Calculated properties

| formula | space group | method | highest atomic fraction in aqueous or gaseous species (excluding O and H atoms) at pH 0 over the potential range 1.23 to 1.8 V [%] | volume of O-bearing solid corrosion products normalised to the parent volume where the parent is least stable in the 1.23 to 1.8 V window at pH 0 | maximum Pourbaix decomposition energy at pH 0 from 1.23 to 1.8 V [eV atom⁻¹] |
|---|---|---|---|---|---|
| As2NiO6 | P-31m | a Pourbaix diagram (r²SCAN+U, with tabulated energies of ions and oxides) | 100 | 0.0 | 0.13 |